Fe(C2H2N9)2·4H2O (P21/c): calculated and measured properties

Volume: lab: 9.56 Å³/atom (296 K, diffraction) | calculated: r2SCAN+rVV10 8.96 Å³/atom